γ′-Ni$_3$Al (Pm$\bar{3}$m, cubic) by MEAM (force field) => cell volume per atom 11 Å^3/atom
Mg$_8$Ga (I4/mmm, tetragonal) by MACE-MPA-0 (machine-learned potential) => cell volume per atom 22 Å^3/atom
TiMo2NbTe3Se5 (Pm) by rev-vdW-DF2 => cell volume per atom 23 Å^3/atom
Mo$_3$RuCN (C2, monoclinic) by PBEsol => cell volume per atom 12 Å^3/atom
Ta$_4$GaTe$_3$SeS$_4$ (R3m, rhombohedral) by PBEsol => cell volume per atom 23 Å^3/atom
Al$_2$InGaN$_4$ (I$\bar{4}$, tetragonal) by MACE-MPA-0 (machine-learned potential) => cell volume per atom 12 Å^3/atom
ordered Zr$_{0.5}$Ti$_{1.5}$Ge (Fmm2, orthorhombic) by BLYP => cell volume per atom 18 Å^3/atom
La$_3$Cu$_2$Zn (P4/mmm, tetragonal) by r2SCAN => cell volume per atom 25 Å^3/atom
SrTe$_3$ (P$\bar{4}$2$_1$m, tetragonal) by r2SCAN => cell volume per atom 34 Å^3/atom
Ga$_2$AlSb$_3$ (Cmc2$_1$, orthorhombic) by MACE-MPA-0 (machine-learned potential) => cell volume per atom 30 Å^3/atom
orthorhombic RuB$_2$ by PBEsol => cell volume per atom 9 Å^3/atom [experimental value: volume = 8.97 Å³/atom (diffraction)]
Mn$_2$Rh$_3$Sb (P$\bar{3}$m1, trigonal) by r2SCAN => cell volume per atom 15 Å^3/atom